- K2ZnPb in Cmcm, no. 63, carriers: electrons: PBEsol, with the gap widened to HSE06's electronic permittivity with the gap widened to HSE06's 12.3, static permittivity with the gap widened to HSE06's 17.9
- WSb2O6 in Pc, no. 7: r2SCAN meta-GGA net magnetic moment 0.00 μB/atom
- TlSbTe2 in P63/mmc: HSE06 with spin-orbit coupling calculated band gap 0.00 eV
- LaPdGe2 in Cmcm, no. 63: r2SCAN meta-GGA net magnetic moment 0.00 μB/atom
- Ca2AcHF6 in Imm2, no. 44: r2SCAN meta-GGA shear modulus 47.8 GPa, Young's modulus 123 GPa
- RhHgCd in I4/mmm, no. 139: r2SCAN meta-GGA volume 21.0 Å³/atom
- ScAlGe in Cmcm, no. 63: DFT (PBEsol) phonon-limited resistivity at 300 K 21.2 μΩ cm
- monoclinic lithium hexachloroindate: HSE06 hybrid DFT calculated least direct gap 4.92 eV
- CeCl2F2 in I4/mmm, no. 139: HSE06 hybrid DFT calculated band gap 2.88 eV
- Y2O in I41/amd: r2SCAN meta-GGA formation energy -2.05 eV/atom
- Na2Nb4O11 in P1, start: r²SCAN: GW (G0W0 from r2SCAN) calculated band gap 3.78 eV; vs experiment: Na2Nb4O11 (C2/c): band gap = 3.6 eV (powder)
- brannerite-type magnesium metavanadate: HSE06 hybrid DFT calculated least direct gap 4.16 eV
- TiRe2 in P-3m1: r2SCAN meta-GGA root-mean-square Fermi velocity 6.64 10⁵ m/s
- lead diiodide (PbI2) in P6_3/mmc, no. 194, carriers: holes: a model fitted to full electron-phonon transport (PBEsol, on bands fitted to HSE06's, with spin-orbit coupling) best power factor with holes, as a mean over directions, by a model fitted to full matrix elements 2.4 μW/(cm K²)
- cadmium dithiocyanate (Cd(SCN)2) in P2_1/c, no. 14: r2SCAN meta-GGA volume 20.0 Å³/atom
- Li2AgGe2 in I4_1/amd, no. 141: DFT (PBEsol) product of λ and the phonons' mean square energy 136 meV², logarithmic mean energy of the phonons that couple 14.2 meV
- SrRhPdH3 in I4mm, no. 107: DFT (PBEsol) density 7.40 g/cm³, states at Fermi level 0.43 per eV per atom
- Li5TlB4 in Pmm2: r2SCAN meta-GGA formation energy -0.22 eV/atom
- WCoB in Pnma, no. 62: r2SCAN meta-GGA formation energy -0.37 eV/atom
- KSeO2Cl in P2_1/m, no. 11: r2SCAN+rVV10 highest vibration at Γ, without the longitudinal shift 910 cm⁻¹, strongest Raman line between 120 and 400 cm⁻¹ 123 cm⁻¹, scattering efficiency of the strongest Raman line between 120 and 400 cm⁻¹ 4469.1 10⁻⁹ per cm and steradian, scattering efficiency of all the Raman lines between 120 and 400 cm⁻¹, longitudinal ones aside 7501.7 10⁻⁹ per cm and steradian, share of the strongest Raman line between 120 and 400 cm⁻¹ in the spectrum's area 13 %
- LiSi8 in I-42m, no. 121: r2SCAN meta-GGA density 2.33 g/cm³, cohesive energy 4.26 eV/atom, states at Fermi level 0.271 per eV per atom
- BaCrSe2 in Cmcm: r2SCAN meta-GGA lead of parallel spins over the best other order -192 meV per magnetic atom
- CsCl-type TbZn: r2SCAN meta-GGA (remark: 4f moments left out) net magnetic moment 0.10 μB/atom; vs experiment: saturation moment per atom = 4.18 μB (CsCl type)
- SrN2 in I4/mmm: r2SCAN+rVV10 net magnetic moment 0.00 μB/atom